ordered Sn0.25Si0.375Ge0.375 (Pm), -1% strain applied along the [001] axis / DFT-PBEsol / E(ε) − E(0): 0.854 meV/atom / uniaxial stress σ (positive in tension): -1.060 GPa
HfNb5Pd2 (Immm), (100)-plane biaxial strain: -2% / DFT (r2SCAN) / mean density of states in a window of roughly ±0.2 eV centred on EF: 0.950 states/eV per atom / E(ε) − E(0): 5.444 meV/atom / avg. in-plane stress (+ = tension): -2.617 GPa
RbAuH2 (R-3m) / r²SCAN+D3(BJ) / cell volume per atom: 24.0 Å^3/atom
Y3Au2In (P4/mmm) / HSEsol / calculated VBM–CBM gap: 0.00 eV
brownmillerite Ba2In2O5 / B3LYP / calculated direct gap Eg,dir: 2.538 eV [observed: optical gap 2.94 eV (at an unstated temperature, by diffuse reflectance spectroscopy, on a polycrystal)]
BaMgBiH (P4/nmm) / DFT (LDA) / cell volume per atom: 24.8 Å^3/atom
Pb2SnSe2Te (P-3m1), +3% biaxial strain in the (10-10) plane / rev-vdW-DF2 (remark: without LO-TO splitting) / highest-frequency Γ mode without LO–TO splitting: 131 cm-1
CaHfO3 (R-3) / SevenNet-l3i5 (machine-learned potential) / cell volume per atom: 13.8 Å^3/atom
SrCaRuH6 (F-43m) / DFT-PBEsol / bulk modulus B: 56 GPa
CaTiF6 (C2/m) / DFT (r2SCAN) / mean electronic dielectric constant ε∞: 2.050 / orientationally averaged refractive index in the long-wavelength limit: 1.432
Y2Cu2In (Immm) / PET-OMat-S (machine-learned potential) / bulk modulus B: 72 GPa
A15 Ti3Au / DFT (r2SCAN) / bulk modulus B: 149 GPa
Sc2AlN3 (I4/mmm), +2.25% strain applied along the [001] axis / DFT-PBEsol (remark: doubtful: two programs disagree under PBEsol) / lowest zone-center optical phonon frequency (negative if imaginary): 161.1 cm-1
BaWAs3 (C2/m) / DFT (r2SCAN) / enthalpy of formation: -0.36 eV/atom
Pt3Au2Cu (P-3m1) / EAM (force field) / lowest zone-center optical phonon frequency (negative if imaginary): 30.37 cm-1
BeCd3SeTe3 (R3m) / hybrid DFT (HSE06) / conduction-band effective mass: 0.15 m₀
Na2LiN9 (C2/m) / DFT-PBEsol / enthalpy of formation: -0.16 eV/atom
1T-ZrTe2, +3% strain applied along the [11-20] axis / HSE06+D3(BJ) / calculated VBM–CBM gap: 0.00 eV
TiRuAl2 (P-6m2) / RPA@r²SCAN / enthalpy of formation: -0.38 eV/atom
Ba2AuCuAs2 (Amm2) / DFT (r2SCAN) / mean density of states in a window of roughly ±0.4 eV centred on EF: 0.141 states/eV per atom
HgTe (F-43m), -1.5% biaxial strain in the (001) plane / MACE-MPA-0 (machine-learned potential) / E(ε) − E(0): 2.042 meV/atom / avg. in-plane stress (+ = tension): -0.589 GPa
Hf5Zn (P-62m) / DFT-PBEsol / bulk modulus B: 110 GPa
SiH3Br (Cmc2_1), at 2 GPa / rVV10 / cell volume per atom: 14.7 Å^3/atom
In3PAsSb (P3m1) / DFT (r2SCAN) / cell volume per atom: 29.7 Å^3/atom